Simulation summary

When Ga5N3P2 in R3m is calculated with PBEsol, the electronic DOS in a window of about ±0.4 eV centered on the Fermi energy is 0.059 states/eV per atom.

We ran LDA on a neutral vacancy on the lanthanum sublattice (site 1 of 2) in La<sub>3</sub>YSb<sub>4</sub> (lanthanum yttrium antimonide) in Cmmm (calculated in a cell of 32 atoms) and found that its electronic DOS in a window of about ±0.4 eV centered on the Fermi energy is 0.441 states/eV per atom.

When LuAlO<sub>3</sub> (LuAP) in Pm-3m is calculated with r²SCAN, the V/N is 9.8 Å³ per atom.

We ran HSE06 on a (11-20) film of Co<sub>2</sub>Ni<sub>7</sub> intermetallic (thickness ≈ 8 Å, indexed as {211} in the underlying cubic cell, Al substituted for the outermost Ni) and found that its magnetic moment is 0.89 μ_B/atom.

When a substitutional silicon impurity at the arsenic site in ordered AlP<sub>0.5</sub>As<sub>0.5</sub> in P-6m2 (substitution level 1/9) is calculated with rev-vdW-DF2 (remark: doubtful: it includes the strain energy of another functional's geometry), the substitution energy E<sub>sub</sub> is 1.22 eV.

When a (10-10) film of Hf2Ni4ZnIn (about 7 Å thick, with Pt for the outermost Ni) is calculated with r²SCAN, the electronic DOS in a window of about ±0.2 eV centered on the Fermi energy is 0.691 states/eV per atom.

When Ir<sub>4</sub>Co intermetallic in R-3m is calculated with PBEsol+SOC, the electronic DOS in a window of about ±0.2 eV centered on the Fermi energy is 1.014 states/eV per atom, the maximum spin magnetic moment on a single atom is 1.477 Bohr magnetons and the largest orbital moment magnitude on any atom is 0.088 Bohr magnetons.

We ran PBEsol on a substitutional bismuth impurity at the sulfur site in a sheet of SnSSe (substitution level 1/12) and found that its total spin magnetic moment of the cell is 1 Bohr magnetons and its maximum spin magnetic moment on a single atom is 0.217 Bohr magnetons.

When Y2InGaAl4 in P4/mmm is calculated with HSE06, the electronic DOS in a window of about ±0.4 eV centered on the Fermi energy is 0.292 states/eV per atom and the mixing energy relative to YGaAl<sub>2</sub> and YInAl<sub>2</sub> in the P4/mmm structure is 1.068 meV/atom.

When a neutral vacancy on the tellurium sublattice (next to 3 Pb and 3 Sn) in MgPb<sub>3</sub>Sn<sub>2</sub>Te<sub>6</sub> (magnesium lead tin telluride) in P-1 (pure-element reservoirs, 36-atom supercell) is calculated with AM05 (remark: doubtful: it includes the strain energy of another functional's geometry), the E<sub>form</sub> is 2.26 eV.

We ran r²SCAN on a substitutional copper impurity at the nickel site in NbIrNiZn intermetallic in I-4m2 (substitution level 1/8) (remark: doubtful: the average over energy may be far from the value at the Fermi level itself, and can even change the other way) and found that its electronic DOS in a window of about ±0.4 eV centered on the Fermi energy is 0.531 states/eV per atom.

We ran r2SCAN0 on Ba<sub>2</sub>ZrSnO<sub>6</sub> (barium zirconium tin oxide) in Fm-3m and found that its computed maximum bandgap in the neighbourhood of the Fermi energy is 7.356 eV and its computed gap between the highest occupied and lowest unoccupied levels is 7.356 eV. In the lab, BaZr0.5Sn0.5O3 (alloy, Pm-3m) shows a band gap of 4.2 eV (UV-vis diffuse reflectance at room temperature).

When the (110) face of Ti<sub>5</sub>Mo<sub>3</sub> intermetallic in P4/mmm (6.7 Å thick film) is calculated with PBEsol, the electronic DOS in a window of about ±0.2 eV centered on the Fermi energy is 1.620 states/eV per atom.

When Ti<sub>2</sub>Pd<sub>5</sub> intermetallic in C2/c is calculated with PBEsol, the Debye temperature derived from elastic moduli is 325.2 K.

When a sheet of H3OBr in R3m (3 layers) is calculated with TASK (remark: doubtful: the result may have an error that comes from the set-up or the analysis), the computed band gap is 6.07 eV.

We ran HSE12s on Pd substituting for Ni in NiAu3 in C2/m (1 in 8) and found that its electronic DOS in a window of about ±0.4 eV centered on the Fermi energy is 0.308 states/eV per atom.

When a neutral vacancy on the lanthanum sublattice (next to 1 Ag, 4 Al and 9 La) in La<sub>4</sub>AgAl intermetallic in P4/mmm (pure-element reservoirs, 24-atom supercell) is calculated with r²SCAN, the E<sub>form</sub> is 0.57 eV.

When a substitutional cobalt impurity at the lithium site (site 2 of 2) in Li<sub>2</sub>ScRhO<sub>4</sub> (lithium scandium rhodium oxide) in P2/m (substitution level 1/8) is calculated with PBEsol+SOC, the computed gap between the highest occupied and lowest unoccupied levels is 0.000 eV.

We ran HSE06 on HfCrN (hafnium chromium nitride) in P4/nmm and found that its electronic DOS in a window of about ±0.4 eV centered on the Fermi energy is 0.335 states/eV per atom.

We ran SG4 on neutral carbon at an interstitial site in PtAg<sub>15</sub> intermetallic in P-6m2 (calculated in a cell of 32 atoms) and found that its electronic DOS in a window of about ±0.4 eV centered on the Fermi energy is 0.282 states/eV per atom.

When a neutral Ir vacancy (4-fold site) in CaIr2Sn2 in P4/nmm (30-atom cell) is calculated with optB86b-vdW, the electronic DOS in a window of about ±0.4 eV centered on the Fermi energy is 0.514 states/eV per atom.

When a substitutional tellurium impurity at the copper site in Ca<sub>2</sub>CuO<sub>3</sub> (dicalcium cuprate) in Immm (substitution level 1/5) is calculated with r2SCAN+SOC (remark: doubtful: it includes the strain energy of another functional's geometry), the substitution energy E<sub>sub</sub> is 1.65 eV.

When the (100) face of SrMnIrP<sub>2</sub> (strontium manganese iridium phosphide) in I-4m2 (3.9 Å thick film) is calculated with PBEsol, the specific surface energy is 1.37 J m⁻².

We ran HISS+SOC on the (100) face of VHfTaC<sub>3</sub> (vanadium hafnium tantalum carbide) in I4mm (6.3 Å thick film) (remark: doubtful: it includes the strain energy of another functional's geometry) and found that its specific surface energy is 3.43 J m⁻².